First-principles data

We ran Boltzmann equation in r2SCAN+rVV10 on Gd2Ni2Cl in P63/mmc (temperature: 300) (remark: without scattering by electrons or spins; metallic, and in good metals electrons carry most of the heat; the lattice part leaves out scattering by electrons, so may be too high) and found that its mean lattice thermal conductivity in r2SCAN with dispersion forces at 300 K is 1.63 W/(m K), its lattice thermal conductivity in its worst direction at 300 K by the Boltzmann equation in r2SCAN is 0.60 W/(m K) and its ratio of the best direction's lattice thermal conductivity to the worst's at 300 K by the Boltzmann equation in r2SCAN is 3.55.

We ran Boltzmann equation in r2SCAN+rVV10 on CaGd2Te4 in C2/m (temperature: 300) (remark: without scattering by spins) and found that its mean lattice thermal conductivity in r2SCAN with dispersion forces at 300 K is 2.91 W/(m K), its lattice thermal conductivity in its worst direction at 300 K by the Boltzmann equation in r2SCAN is 1.92 W/(m K) and its ratio of the best direction's lattice thermal conductivity to the worst's at 300 K by the Boltzmann equation in r2SCAN is 2.14.

When Cu2BeGeTe4 in I-42m (temperature: 300) is calculated with Boltzmann equation in r2SCAN+rVV10 (remark: without scattering by electrons), the mean lattice thermal conductivity in r2SCAN with dispersion forces at 300 K is 14.8 W/(m K), the lattice thermal conductivity in its worst direction at 300 K by the Boltzmann equation in r2SCAN is 13.23 W/(m K) and the ratio of the best direction's lattice thermal conductivity to the worst's at 300 K by the Boltzmann equation in r2SCAN is 1.18.

When Ag2HgSnTe4 in I-4 (temperature: 300) is calculated with Boltzmann equation in r2SCAN+rVV10 (remark: without scattering by electrons), the mean lattice thermal conductivity in r2SCAN with dispersion forces at 300 K is 0.60 W/(m K), the lattice thermal conductivity in its worst direction at 300 K by the Boltzmann equation in r2SCAN is 0.53 W/(m K) and the ratio of the best direction's lattice thermal conductivity to the worst's at 300 K by the Boltzmann equation in r2SCAN is 1.16.

When Hg2ZnSe3 in Imm2 (temperature: 300) is calculated with Boltzmann equation in r2SCAN+rVV10 (remark: without scattering by electrons), the mean lattice thermal conductivity in r2SCAN with dispersion forces at 300 K is 0.628 W/(m K), the lattice thermal conductivity in its worst direction at 300 K by the Boltzmann equation in r2SCAN is 0.44 W/(m K) and the ratio of the best direction's lattice thermal conductivity to the worst's at 300 K by the Boltzmann equation in r2SCAN is 2.05.

When Sc2GeSe in P4/mmm (temperature: 300) is calculated with Boltzmann equation in r2SCAN+rVV10 (remark: without scattering by electrons; metallic, and in good metals electrons carry most of the heat; the lattice part leaves out scattering by electrons, so may be too high), the mean lattice thermal conductivity in r2SCAN with dispersion forces at 300 K is 33.82 W/(m K), the lattice thermal conductivity in its worst direction at 300 K by the Boltzmann equation in r2SCAN is 32.89 W/(m K) and the ratio of the best direction's lattice thermal conductivity to the worst's at 300 K by the Boltzmann equation in r2SCAN is 1.08.

When Tm2C2Te in C2/m (temperature: 300) is calculated with Boltzmann equation in r2SCAN+rVV10 (remark: without scattering by electrons; metallic, and in good metals electrons carry most of the heat; the lattice part leaves out scattering by electrons, so may be too high), the mean lattice thermal conductivity in r2SCAN with dispersion forces at 300 K is 7.6 W/(m K), the lattice thermal conductivity in its worst direction at 300 K by the Boltzmann equation in r2SCAN is 6.96 W/(m K) and the ratio of the best direction's lattice thermal conductivity to the worst's at 300 K by the Boltzmann equation in r2SCAN is 1.19.

When Y5Te4I in I4/m (temperature: 300) is calculated with Boltzmann equation in r2SCAN+rVV10 (remark: without scattering by electrons; metallic, and in good metals electrons carry most of the heat; the lattice part leaves out scattering by electrons, so may be too high), the mean lattice thermal conductivity in r2SCAN with dispersion forces at 300 K is 1.91 W/(m K), the lattice thermal conductivity in its worst direction at 300 K by the Boltzmann equation in r2SCAN is 0.88 W/(m K) and the ratio of the best direction's lattice thermal conductivity to the worst's at 300 K by the Boltzmann equation in r2SCAN is 4.53.

We ran Boltzmann equation in r2SCAN+rVV10 on AgZn2InTe4 in I-4 (temperature: 300) and found that its mean lattice thermal conductivity in r2SCAN with dispersion forces at 300 K is 3.76 W/(m K), its lattice thermal conductivity in its worst direction at 300 K by the Boltzmann equation in r2SCAN is 3.50 W/(m K), its ratio of the best direction's lattice thermal conductivity to the worst's at 300 K by the Boltzmann equation in r2SCAN is 1.11, its mean width of the phonons, as a share of their frequency, at 300 K by the Boltzmann equation in r2SCAN is 1.72 % and its share of the lattice thermal conductivity that is tunnelling between modes at 300 K by the Boltzmann equation in r2SCAN is 2.29 %.

We ran Boltzmann equation in r2SCAN+rVV10 on InAsSe in Pbam (temperature: 300) and found that its mean lattice thermal conductivity in r2SCAN with dispersion forces at 300 K is 4.4 W/(m K), its lattice thermal conductivity in its worst direction at 300 K by the Boltzmann equation in r2SCAN is 1.01 W/(m K), its ratio of the best direction's lattice thermal conductivity to the worst's at 300 K by the Boltzmann equation in r2SCAN is 10.66, its mean width of the phonons, as a share of their frequency, at 300 K by the Boltzmann equation in r2SCAN is 0.80 % and its share of the lattice thermal conductivity that is tunnelling between modes at 300 K by the Boltzmann equation in r2SCAN is 2.00 %.

We ran Boltzmann equation in r2SCAN+rVV10 on SiTe (silicon monotelluride) in R3m (temperature: 300) (remark: without scattering by electrons) and found that its mean lattice thermal conductivity in r2SCAN with dispersion forces at 300 K is 6.66 W/(m K), its lattice thermal conductivity in its worst direction at 300 K by the Boltzmann equation in r2SCAN is 5.36 W/(m K) and its ratio of the best direction's lattice thermal conductivity to the worst's at 300 K by the Boltzmann equation in r2SCAN is 1.36.

When ZnIn2SnP4 in I-4 (temperature: 300) is calculated with Boltzmann equation in r2SCAN+rVV10, the mean lattice thermal conductivity in r2SCAN with dispersion forces at 300 K is 40.2 W/(m K), the lattice thermal conductivity in its worst direction at 300 K by the Boltzmann equation in r2SCAN is 38.67 W/(m K), the ratio of the best direction's lattice thermal conductivity to the worst's at 300 K by the Boltzmann equation in r2SCAN is 1.06, the mean width of the phonons, as a share of their frequency, at 300 K by the Boltzmann equation in r2SCAN is 0.33 % and the share of the lattice thermal conductivity that is tunnelling between modes at 300 K by the Boltzmann equation in r2SCAN is 0.13 %.

We ran Boltzmann equation in r2SCAN+rVV10 on CoNbO4 in I41md (temperature: 300) and found that its mean lattice thermal conductivity in r2SCAN with dispersion forces at 300 K is 11.7 W/(m K), its lattice thermal conductivity in its worst direction at 300 K by the Boltzmann equation in r2SCAN is 11.14 W/(m K), its ratio of the best direction's lattice thermal conductivity to the worst's at 300 K by the Boltzmann equation in r2SCAN is 1.07, its mean width of the phonons, as a share of their frequency, at 300 K by the Boltzmann equation in r2SCAN is 1.54 % and its share of the lattice thermal conductivity that is tunnelling between modes at 300 K by the Boltzmann equation in r2SCAN is 4.29 %.

When Pb2EuI6 in R-3m is calculated with Boltzmann equation in r2SCAN+rVV10 (remark: without scattering by spins), the mean lattice thermal conductivity in r2SCAN with dispersion forces at 300 K is 0.674 W/(m K).

We ran Boltzmann equation in r2SCAN+rVV10 on ZnSnAsP in Cc (temperature: 300) and found that its mean lattice thermal conductivity in r2SCAN with dispersion forces at 300 K is 23.2 W/(m K), its lattice thermal conductivity in its worst direction at 300 K by the Boltzmann equation in r2SCAN is 21.59 W/(m K), its ratio of the best direction's lattice thermal conductivity to the worst's at 300 K by the Boltzmann equation in r2SCAN is 1.16, its mean width of the phonons, as a share of their frequency, at 300 K by the Boltzmann equation in r2SCAN is 0.85 % and its share of the lattice thermal conductivity that is tunnelling between modes at 300 K by the Boltzmann equation in r2SCAN is 0.38 %. Experimentally, ZnSnAsP (alloy, I-42d) has a thermal conductivity of 2.3 W/(m K) (300 K, flash thermal diffusivity).

We ran Boltzmann equation in r2SCAN+rVV10 on ZrTe4 in P21/m (temperature: 300) and found that its mean lattice thermal conductivity in r2SCAN with dispersion forces at 300 K is 2.11 W/(m K), its lattice thermal conductivity in its worst direction at 300 K by the Boltzmann equation in r2SCAN is 0.54 W/(m K), its ratio of the best direction's lattice thermal conductivity to the worst's at 300 K by the Boltzmann equation in r2SCAN is 7.77, its mean width of the phonons, as a share of their frequency, at 300 K by the Boltzmann equation in r2SCAN is 1.97 % and its share of the lattice thermal conductivity that is tunnelling between modes at 300 K by the Boltzmann equation in r2SCAN is 4.30 %.

We ran Boltzmann equation in r2SCAN+rVV10 on MgO (magnesium oxide) (temperature: 300) and found that its mean lattice thermal conductivity in r2SCAN with dispersion forces at 300 K is 62.7 W/(m K), its lattice thermal conductivity in its worst direction at 300 K by the Boltzmann equation in r2SCAN is 62.68 W/(m K), its ratio of the best direction's lattice thermal conductivity to the worst's at 300 K by the Boltzmann equation in r2SCAN is 1.00, its mean width of the phonons, as a share of their frequency, at 300 K by the Boltzmann equation in r2SCAN is 0.66 % and its share of the lattice thermal conductivity that is tunnelling between modes at 300 K by the Boltzmann equation in r2SCAN is 0.35 %. As measured, it has a thermal conductivity of 60 W/(m K) (295 K).

We ran Boltzmann equation in r2SCAN+rVV10 on LiVCl4 in P2/c (temperature: 300) (remark: without scattering by spins) and found that its mean lattice thermal conductivity in r2SCAN with dispersion forces at 300 K is 2.64 W/(m K), its lattice thermal conductivity in its worst direction at 300 K by the Boltzmann equation in r2SCAN is 0.91 W/(m K) and its ratio of the best direction's lattice thermal conductivity to the worst's at 300 K by the Boltzmann equation in r2SCAN is 4.78.